Simulation summary

## NiPtSi2 in P2_1/m, No. 11, calculated at 300 K
r²SCAN results
remark: metallic, and in good metals electrons carry most of the heat; the lattice part leaves out scattering by electrons, so may be too high
electronic thermal conductivity by Wiedemann Franz at 300 K: 34 W/(m K)
lattice thermal conductivity (a): 4.6 W/(m K)
lattice thermal conductivity (b): 5.9 W/(m K)
lattice thermal conductivity (c): 6.5 W/(m K)

## BaS2O7 in P-1
r²SCAN results
remark: without LO-TO splitting
highest zone-center phonon: 1342 cm⁻¹

## Zn2NI in Pnma, holes
HSE06 + spin-orbit coupling results
Seebeck coefficient at 600 K (doping 1e+18 per cm³): 751 μV/K
Seebeck coefficient at 600 K (doping 1e+19 per cm³): 553 μV/K
Seebeck coefficient at 600 K (doping 1e+20 per cm³): 358 μV/K
Seebeck coefficient at 600 K (doping 1e+21 per cm³): 177 μV/K

## ordered Ge0.4375Si0.5625 in Pm, No. 6
r²SCAN results
mean on site force constant (Ge): 201 N/m
mean on site force constant (Si): 212 N/m

## CuGaGeTe4 in I-4, No. 82
r2SCAN+rVV10 results
rms displacement at 298 K (Te, c): 0.109 Å
rms displacement at 298 K (Te, perpendicular to c): 0.110 Å

## B1 ErAs, negative charge carriers (e⁻)
r2SCAN + spin-orbit coupling results
remark: The undoped crystal's own electrons and holes change the coefficient by 10 μV/K or more up to 10²⁰ per cm³ at 300 K, up to 10²¹ at 600 K and up to 10²¹ at 900 K, and the second set's often at heavier doping and lower temperature too. Those values hang on the overlap, and on giving electrons and holes the same relaxation time. r2SCAN can close a real gap. In the DFT code and without spin-orbit coupling, HSE06 gives these bands no gap
Seebeck coefficient at 600 K (doping 1e+18 per cm³): -14 μV/K
Seebeck coefficient at 600 K (doping 1e+19 per cm³): -14 μV/K
Seebeck coefficient at 600 K (doping 1e+20 per cm³): -16 μV/K
Seebeck coefficient at 600 K (doping 1e+21 per cm³): -24 μV/K

## Ba3Fe2RhO9 in P6_3mc, No. 186, calculated at 300 K
r2SCAN+U results
median free path (heat carriers): 29 nm
median speed (heat carriers): 2.7 km/s
median lifetime (heat carriers): 8.4 ps

## maleevite (BaSi2B2O8)
r²SCAN results
volume: 11.7 Å³ per atom
expt.: volume 11.57 Å³/atom (diffraction)

## In4Te3 in Pnnm, No. 58, negative charge carriers (e⁻)
HSE06 + spin-orbit coupling results
Seebeck coefficient at 300 K (doping 1e+18 per cm³): -273 μV/K
Seebeck coefficient at 300 K (doping 1e+19 per cm³): -108 μV/K
Seebeck coefficient at 300 K (doping 1e+20 per cm³): -90 μV/K
Seebeck coefficient at 300 K (doping 1e+21 per cm³): -28 μV/K

## Ba4Hf3TiO12 in Amm2, No. 38
r²SCAN results
largest Pockels coefficient: 5.65 pm/V
largest n3r: 53.1 pm/V
largest n3r over the permittivity along the field: 1.45 pm/V

## Zn4MnS5 in P3m1, No. 156
r2SCAN and HSE06 results
largest longitudinal e: 0.17 C/m²
largest longitudinal d: 2.2 pC/N
largest shear d: 4.7 pC/N
size of hydrostatic d: 0.6 pC/N
largest longitudinal g: 30.6 mV m/N
largest thickness coupling k2: 0.3 %

## Ba3Mg2Sb4 in C2/m, electrons
r2SCAN + spin-orbit coupling results
remark: The undoped crystal's own electrons and holes change the coefficient by 10 μV/K or more up to 10²⁰ per cm³ at 300 K, up to 10²⁰ at 600 K and up to 10²⁰ at 900 K, and the second set's often at heavier doping and lower temperature too. Those values hang on the overlap, and on giving electrons and holes the same relaxation time. r2SCAN can close a real gap. HSE06 gives these bands no gap
Seebeck coefficient at 600 K (doping 1e+18 per cm³): -22 μV/K
Seebeck coefficient at 600 K (doping 1e+19 per cm³): -25 μV/K
Seebeck coefficient at 600 K (doping 1e+20 per cm³): -49 μV/K
Seebeck coefficient at 600 K (doping 1e+21 per cm³): -22 μV/K